Computed values

At the r2SCAN level, orthorhombic SnGeO$_4$ [Cmmm, orthorhombic] shows a calculated band gap of 1.77 eV. According to HSE06@PBE, tetragonal Sr$_2$H$_2$ClBr [P4mm, tetragonal] (at 4 GPa) has a calculated band gap of 4.72 eV. At the PBE+D3(BJ) level, rhombohedral In$_3$AlAs$_4$ [R3m, rhombohedral] (-2.4% (0001) biaxial strain) shows a calculated band gap of 0.00 eV. According to HSE06@PBE, orthorhombic Ca$_3$PbF$_8$ [Cmmm, orthorhombic] has a calculated band gap of 6.45 eV. According to PBE0@PBE, PbGeCl4 [R-3m] has a calculated band gap of 4.73 eV. At the r2SCAN level, cubic In$_4$SbP$_3$ [P$\bar{4}$3m, cubic] (+1.5% (001) biaxial strain) shows a calculated band gap of 0.19 eV. At the HSE06@PBE level, a nanosheet of SrBiO$_2$F shows a calculated band gap of 2.12 eV. According to BLYP, tetragonal ThBi$_2$ [P4/nmm, tetragonal] has a calculated band gap of 0.00 eV. At the revPBE level, orthorhombic CsSnClI$_2$ [Pmmm, orthorhombic] (uniaxial [010] strain of -1.5%) shows a calculated band gap of 1.81 eV. According to rev-vdW-DF2, Sn2Ge2SeTe3 [Pm] (+1% biaxial strain in the (001) plane) (remark: doubtful: two programs disagree under rev-vdW-DF2) has a calculated band gap of 0.40 eV. At the PBEsol level, B1 lead monosulfide shows a calculated band gap of 0.20 eV. Experiment gives PbS (Fm-3m) a band gap of 0.42 eV (300 K). At the PBEsol level, cubic TaCu$_2$ [Fd$\bar{3}$m, cubic] shows a calculated band gap of 0.00 eV. According to r2SCAN, trigonal TiMo$_2$NbCo$_8$ [P3m1, trigonal] has a calculated band gap of 0.00 eV. At the HSE06@PBE level, trigonal PbSiC$_2$ [P3m1, trigonal] shows a calculated band gap of 0.94 eV. According to PBE, tetragonal KBiZr$_2$Se$_6$ [P4/mmm, tetragonal] has a calculated band gap of 0.00 eV. At the r2SCAN level, tetragonal Pb$_2$HfTiO$_6$ [I4/m, tetragonal] shows a calculated band gap of 2.51 eV. According to LDA, KLaTi2O6 [I-42m] (-0.8% biaxial strain in the (001) plane) has a calculated band gap of 1.82 eV. According to HSEsol, monoclinic Ge$_2$Bi$_2$SeTe$_4$ [Cm, monoclinic] has a calculated band gap of 0.20 eV. According to HSE06, rhombohedral YIn$_2$GaO$_6$ [R3, rhombohedral] (uniaxial [1$\bar{1}$00] strain of -1%) has a calculated band gap of 3.52 eV. At the PBE+D3(BJ) level, rhombohedral In$_2$Bi$_2$Te$_3$ [R$\bar{3}$m, rhombohedral] (constrained to the Al$_2$Bi$_2$Te$_3$ lattice) shows a calculated band gap of 0.00 eV. According to r2SCAN, TiSi2C2Sn [Imm2] has a calculated band gap of 0.00 eV. According to PBE, trigonal In$_4$AlBN$_6$ [P3m1, trigonal] (at 12 GPa) has a calculated band gap of 0.22 eV. According to HSE06@PBE, trigonal MgZnSSe [P3m1, trigonal] ((0001)-plane biaxial strain: +2.4%, cell clamped out of plane) has a calculated band gap of 2.84 eV. At the rev-vdW-DF2 level, 1T-HfSe2 [P-3m1] shows a calculated band gap of 0.34 eV. When HfSe2 (P-3m1) is measured, the band gap is 1.13 eV (1T octahedral layered). According to LDA, Sr2Br3I [P-6m2] (+1.5% biaxial strain in the (10-10) plane) has a calculated band gap of 2.78 eV. At the HSE03 level, BaCaHf2O6 [P4/mmm] shows a calculated band gap of 5.01 eV. According to PBE+D3(BJ), trigonal HfSnS$_2$Se$_2$ [P3m1, trigonal] has a calculated band gap of 0.54 eV. At the GW (G₀W₀@PBEsol) level, tetragonal ScInN$_2$ [P4/mmm, tetragonal] (uniaxial [100] strain of -1.5%, laterally clamped) shows a calculated band gap of 1.32 eV. At the TPSS level, Li2SiO3 [Cmc21] shows a calculated band gap of 5.52 eV. At the PBE level, orthorhombic GdScO$_3$ (gadolinium scandium oxide) [Pnma, orthorhombic] (uniaxial [100] strain of +1.5%) shows a calculated band gap of 3.12 eV. According to BLYP, monoclinic CoAgBi$_4$ [P2$_1$/c, monoclinic] has a calculated band gap of 0.00 eV. At the LDA level, a nanosheet of SnGeTe$_2$ shows a calculated band gap of 0.71 eV.